First-principles data

At the hybrid DFT (HSE06) level, MgAg2SnTeSe3 in Cm shows a heat of formation of -0.55 eV atom⁻¹.
According to BEEF-vdW, ordered Zr0.5Ti0.5PtSi in R3m (remark: doubtful: it includes the strain energy of another functional's geometry) has a heat of formation of -0.87 eV atom⁻¹.
At the r²SCAN+rVV10 level, HfNiSi2 in P4/nmm shows a heat of formation of -0.64 eV atom⁻¹.
According to AM05, Ta6W5Ru in Immm (remark: doubtful: it includes the strain energy of another functional's geometry) has a heat of formation of -0.17 eV atom⁻¹.
At the r²SCAN+SOC level, Cu2HgGeS3Te in Cm (remark: doubtful: it includes the strain energy of another functional's geometry) shows a heat of formation of -0.31 eV atom⁻¹.
According to hybrid DFT (HSE06), RhPdBi4 in P4/mmm (remark: doubtful: it includes the strain energy of another functional's geometry) has a heat of formation of -0.32 eV atom⁻¹.
At the DFT-PBEsol level, Sc5Ga2N7 in C2/m shows a heat of formation of -1.47 eV atom⁻¹.
At the hybrid DFT (HSE06) level, a sheet of SrPbZn2O2S2 in P3m1 (1 layer) (remark: doubtful: it includes the strain energy of another functional's geometry) shows a heat of formation of -1.28 eV atom⁻¹.
At the DFT (LDA) level, Ti8GaC4 in I4/m (remark: doubtful: it includes the strain energy of another functional's geometry) shows a heat of formation of -0.75 eV atom⁻¹.
At the DFT (r2SCAN) level, CuAu-ordered CuInS2 in P-4m2 shows a heat of formation of -0.66 eV atom⁻¹. Experiment gives CuInS2 (I-42d) a formation enthalpy of -221.7 kJ/mol.
According to DFT (r2SCAN), Ta3WN4 in C2 has a heat of formation of -1.02 eV atom⁻¹.
According to PET-OMat-S (machine-learned potential), Ti4C3As in P6_3/mmc has a heat of formation of -0.92 eV atom⁻¹.